Simulation summary

compound & symmetry & case & functional & remark & result & observed \\
\hline
CuAu-I ordered In₀.₅Ga₀.₅As & - & - & PET-MAD-S 1.6 (machine-learned potential) & without LO-TO splitting & highest phonon wavenumber at q = 0 (without LO–TO splitting) 239 cm-1 & - \\
2H-chromium diselenide & - & -1% (0001) biaxial strain & DFT-LDA & without LO-TO splitting & highest phonon wavenumber at q = 0 (without LO–TO splitting) 417 cm-1 & - \\
ordered In₀.₅Ga₀.₅S & R3m, #160 & - & PET-MAD-S 1.6+D3(BJ) (machine-learned potential) & - & ΔHf -0.77 eV per atom & - \\
ordered GaP₀.₅As₀.₅ & Cm, #8 & +2.4% (010) biaxial strain & PBE0@PBE & - & calculated smallest valence-to-conduction band gap at the same k-point 1.838 eV & GaP0.5As0.5 (alloy, F-43m): smallest direct gap 2.04 eV (polycrystal, 1e+17 carriers per cm³, 300 K, electroreflectance) \\
WZ aluminum arsenide & - & - & MACE-MPA-0 (machine-learned potential) & - & bulk modulus K 86 GPa & AlAs (F-43m): bulk modulus 74 GPa (X-ray diffraction in a diamond anvil cell) \\
orthorhombic tridymite (silica) & C222₁, #20 & +4.5% uniaxial deformation along [010], cell otherwise fixed & DFT (PBEsol) & doubtful & hole effective mass (harmonic mean over directions) 2.262 m0 & - \\
ordered CdS₀.₅Se₀.₅ & P3m1, #156 & - & DFT (PBE) & - & cell volume per atom 27.7 A^3/atom & - \\
A15 Mo3Si & Pm-3n & - & WC & doubtful: it includes the strain energy of another functional's geometry & ΔHf -0.34 eV per atom & formation enthalpy -116.5 kJ/mol (cubic) \\
Ti₈N₅ & P4̄m2, #115 & - & DFT (PBEsol) & - & N(E) within ~0.4 eV of EF 0.551 states/eV per atom & - \\
Cd2Sn2S3Te & Pmmm & at 2 GPa & WC & - & N(E) within ~0.2 eV of EF 0.194 states/eV per atom & - \\
Zr₂LaKO₆ & P4/mmm, #123 & - & DFT (PBE) & - & cell volume per atom 14.4 A^3/atom & - \\
CrP & P63/mmc & started as wurtzite & DFT (PBE) & - & magnetization M 0.75 μB/atom & - \\
ordered Sr₀.₂Ca₀.₈S & R3̄m, #166 & - & DFT (PBEsol) & - & calculated smallest valence-to-conduction band gap at the same k-point 2.900 eV & - \\
TaScSr₂O₆ & Pmm2, #25 & - & SCAN & - & calculated E_gap 2.12 eV & - \\
In₂GeSiO₇ & Cm, #8 & -1.5% (100) biaxial strain & DFT (PBE) & - & cell volume per atom 12.7 A^3/atom & - \\
titanium orthosilicate & Cmmm, #65 & - & MACE-MPA-0 (machine-learned potential) & - & bulk modulus K 249 GPa & - \\